SrAg2In5 (Immm) by PBEsol -> Debye characteristic temperature from elastic data 194.3 K
rhombohedral VTi3C3N (R3m), neutral C on the N site (C_N), 32 atoms per supercell by PBEsol -> DOS near EF (about ±0.4 eV) 0.307 states/eV per atom
trigonal GaAl3AsSb3 (P3m1), (11-20) facet, slab thickness = 8.5 Å by PBEsol -> ionization potential 5.10 eV
Y3Ni2AuIn3 (P31m), Sc substituting for Y, 1 in 9 by HSE06 -> ΔE_sub 0.33 eV
cubic Fe3Ge (Pm-3m) by LAK -> DOS near EF (about ±0.4 eV) 0.406 states/eV per atom, spin polarization near the Fermi level -12.17 %, largest atomic spin magnetic moment 2.803 μ_B; vs expt.: ordered moment 2.2 μB (for Fe, magnetization and Mossbauer spectroscopy)
trigonal SnSi3 (P3m1), neutral Sn vacancy defect (Vac_Sn) (site 2 of 2), 32 atoms per supercell by PBEsol (remark: doubtful: a label or description may not fit the structure that was computed) -> DOS near EF (about ±0.4 eV) 0.165 states/eV per atom
orthorhombic LaIrZn (Pnma), (001) facet, slab thickness = 12.3 Å by PBEsol -> DOS near EF (about ±0.2 eV) 0.499 states/eV per atom
NaInGe (F-43m), Cd substituting for Na, 1 in 8 by r2SCAN+SOC -> ΔE_sub 1.18 eV
rhombohedral FeNi6 (R-3), (10-11) facet, slab thickness = 8.2 Å by HISS -> total magnetic moment per atom 1.20 Bohr magnetons per atom
cubic PtZn3 (Pm-3m), Mn substitutional on Pt (Mn_Pt), 1 in every 8 substituted by PBEsol+DMFT -> highest long-lived on-site d-electron moment in the paramagnetic (PM) phase 2.914 μ_B, maximum short-time (τ = 0) d-shell moment 3.134 μ_B
rhombohedral CoPdNi5 (R3m), (11-20) facet, slab thickness = 5.0 Å by vdW-DF-C09 -> total magnetic moment per atom 0.80 Bohr magnetons per atom
cubic NbFe4Rh (F-43m), Mo substitutional on Nb (Mo_Nb), 1 in every 4 substituted by r2SCAN (remark: doubtful) -> DOS near EF (about ±0.4 eV) 0.864 states/eV per atom, spin polarization near the Fermi level -46.53 %, total spin moment per cell 38.87 μ_B, largest atomic spin magnetic moment 2.646 μ_B
tetragonal dirubidium chromium tetrachloride (I4/mmm), (100) facet, slab thickness = 12.4 Å by HSE12s -> largest atomic spin magnetic moment 3.671 μ_B
monoclinic SnGe3O8 (C2), Sb substitutional on Ge (Sb_Ge) (site 2 of 2), 1 in every 6 substituted by HSE06 (remark: doubtful: it includes the strain energy of another functional's geometry) -> ΔE_sub 2.66 eV
rhombohedral RuPt2Au (R-3m), (11-20) facet, slab thickness = 4.1 Å by SOGGA -> vacuum work function 5.21 eV
Pb2STe (C2/m), (001) surface, 14.3 Å film by PBEsol -> surface energy σ 0.36 J/m^2